DFT results

HSE06 gives Zr2PdAl3 [R-3m, rhombohedral] (under uniaxial strain of +3% in the [1-100] direction) a volume per atom of 17.6 Å³ per atom.
r²SCAN predicts that TaNbGe3As [Cm, monoclinic] has a volume per atom of 17.8 Å³ per atom.
CHGNet 0.3.0 (machine-learned potential) predicts that Cd3HgSb4As4 [R3m, rhombohedral] (+1.5% (0001) biaxial strain) (remark: doubtful: it relaxed to a cell whose proportions differ from the given one's by over 8%) has a volume per atom of 27.7 Å³ per atom.
PBEsol predicts that TiMoNiAl [F-43m, cubic] (remark: without LO-TO splitting) has a top zone-centre optical mode of 324 cm⁻¹.
r2SCAN+rVV10 gives AlGeTe3 [C2/m] a mass per unit volume of 5.360 g/cm3, a mean nearest-neighbor separation of 2.592 Å, a cell parameter a of 6.925 Å, a cell length b of 12.00 Å, a length of lattice vector c of 7.543 Å and a β (conventional cell) of 107.6 deg.
r²SCAN predicts that ZnAl2SnN4 [I-42m] has a hole conductivity effective mass (directional harmonic mean) of 0.484 m₀.
PBEsol predicts that WCu5Al4 [P4/mmm] has a formation enthalpy of -0.08 eV per atom.
Stillinger-Weber (force field) gives Zn2STe [P-4m2, tetragonal] (under uniaxial strain of -1.6% in the [001] direction) a volume per atom of 24.1 Å³ per atom.
PBEsol gives Ti7MnGe4 [C2/m] (remark: without LO-TO splitting) a top zone-centre optical mode of 364 cm⁻¹.
SevenNet-l3i5+D3(BJ) (machine-learned potential) gives InGaS2 [R3m, rhombohedral] (-2% (0001) biaxial strain) a strain energy of 7.007 meV/atom and a mean in-plane stress σ∥ (positive = tensile) of -2.456 GPa.
rVV10 predicts that rhombohedral Bi2Te3 has a volume per atom of 36.1 Å³ per atom. When it is measured, the volume is 33.95 Å³/atom (diffraction).
optPBE-vdW gives SnCdSe2 [Pmmn] (remark: doubtful: the gap is so narrow that the bands may be crossed or inverted) a computed E_gap of 0.10 eV.
PBEsol gives CdMn2TiO6 [R3, rhombohedral] a compression modulus of 176 GPa.
HSE06 gives Ruddlesden-Popper Ba2SnO4 [I4/mmm, tetragonal] (under uniaxial strain of +0.5% in the [001] direction) a mean transverse strain ε_trans of -0.149 %.
PBEsol gives HfNbZnC [P-3m1] a density of states within about 0.2 eV of the Fermi energy of 0.642 states/eV per atom, a VRH shear modulus G of 82.06 GPa, a VRH-averaged elastic modulus E of 208.0 GPa, an elastic stiffness coefficient c11 of 286.6 GPa, an elastic stiffness coefficient c12 of 83.62 GPa and an elastic stiffness coefficient c13 of 96.84 GPa.
PBEsol gives Sr6TiO8 [Fm-3m, cubic] a volume per atom of 16.6 Å³ per atom.